DFT results

With PBEsol, we obtain for Ca₂V₂O₇ (space group P-1) (uniaxially strained by +3% along [010], zero transverse strain) a lowest zone-center optical phonon frequency (negative if imaginary) of 69.19 cm^-1, a relative permittivity εr (electronic contribution, averaged over directions) of 4.013 and a polarization-averaged long-wavelength refractive index of 2.003.

Calculations on Sc4RuCo (space group I422) with r2SCAN+rVV10 yield a formation energy from the elements of -0.30 eV per atom.

Calculations on Cu₃Ti (space group Fm-3m) with HSE06 yield a density of states N(E) averaged over approximately EF ± 0.2 eV of 0.610 states/eV per atom and a mean Fermi speed of 4.427 10⁵ m/s.

With PBEsol+DMFT, we obtain for Heusler HfRu2Sn (space group Fm-3m) a maximum PM-phase persistent d-shell moment of 0.024 μB, a largest instantaneous d-shell magnetic moment of 1.428 μB and a quasiparticle mass enhancement of 1.150.

With HSE06, we obtain for chalcopyrite ZnSnP₂ (space group I-42d) (under uniaxial strain of +0.8% in the [001] direction) a calculated minimum direct band gap of 1.641 eV, a ΔE vs. the undeformed cell of 0.367 meV/atom and a longitudinal stress in uniaxial tension (+) or compression (−) of 0.644 GPa. As measured, ZnSnP2 (chalcopyrite, I-42d) has a band gap of 1.45 eV (300 K, direct, undoped).

Calculations on Li₂BaSe₂ (space group P-3m1) with PBEsol yield a bulk modulus B0 of 36 GPa.

Calculations on antiferroelectric KCN with r2SCAN+D3(BJ)-ATM yield a cell volume per atom of 22.1 A^3/atom.

Calculations on AcCuSO₆ (space group P312) with HSE06 yield a net magnetic moment μ of 0.22 μB per atom.

With PBEsol, we obtain for HfNb2TaN4 (space group P3m1) a lowest zone-center optical phonon frequency (negative if imaginary) of 93.00 cm^-1, a phonon-limited in-plane resistivity ρab at 300 K of 18.45 uOhm cm, a phonon-limited electrical resistivity ρc at 300 K of 82.09 uOhm cm, an electron-phonon coupling parameter of 0.214 and an average distance an electron travels between collisions at 300 K of 11.80 nm.

Calculations on Zn₂GeO₄ (space group I-42d) (at the lattice parameters of Zn₂SiO₄) with LDA yield a calculated minimum direct band gap of 2.190 eV. Measurements on unstrained Zn2GeO4 (R-3) find a band gap of 4.4 eV (powder, diffuse reflectance).

With PET-OMAD-S (machine-learned potential), we obtain for wurtzite AlN (-1.5% equibiaxial strain in (11-20)) a cell volume per atom of 10.3 A^3/atom. In experiments on unstrained AlN (P63mc), the volume is 10.43 Å³/atom (diffraction).

Calculations on AgAlTe2 (space group I-42d) (+1.6% biaxial strain in the (110) plane, other dimensions held) with r2SCAN yield a static dielectric constant of 9.8.

Calculations on CsKAg2Te2 (space group P-3m1) with r2SCAN+D3(BJ) yield a CBM effective mass of 0.11 m₀.

Calculations on Ba₂NiZn (space group R3m) with r2SCAN yield a unit cell dimension a of 4.400 Å, a c of 25.60 Å, a ρ_calc of 4.627 g/cc and a mean nearest-neighbour (NN) spacing of 2.924 Å.

Calculations on Pd2Cd5Ag (space group Cmmm) with r2SCAN yield a formation energy from the elements of -0.25 eV per atom.

With r2SCAN, we obtain for TiWPtAl₃ (space group Amm2) a cell volume per atom of 15.0 A^3/atom.

Calculations on SrRhGe₂Si (space group I4mm) with SevenNet-0 (machine-learned potential) yield a lowest zone-center optical phonon frequency (negative if imaginary) of 67.58 cm^-1.

With PBEsol, we obtain for HfTaTi₂N₄ (space group Cmmm) (remark: without LO-TO splitting) a maximum zone-center phonon frequency (no LO-TO splitting) of 634 cm^-1.

Calculations on W₂S₃Te (space group P3m1) (under uniaxial strain of -2% in the [11-20] direction) with TASK yield a calculated minimum direct band gap of 1.140 eV.

Calculations on MgScPtAu (space group F-43m) with r2SCAN yield a formation energy from the elements of -0.95 eV per atom.

With HSE06, we obtain for Rb₃Ag₂AuCl₆ (space group C2/m) a calculated band gap Eg of 4.80 eV.

With PBEsol, we obtain for CaAuH₃ (space group R3m) a cell volume per atom of 12.0 A^3/atom.

Calculations on O1-NiO2 (space group P-3m1) with HSE06+D3 (remark: doubtful: two programs disagree under rVV10) yield a c of 4.584 Å.

Calculations on GaScAl₂N₄ (space group Cm) with mBEEF yield a cell volume per atom of 9.4 A^3/atom.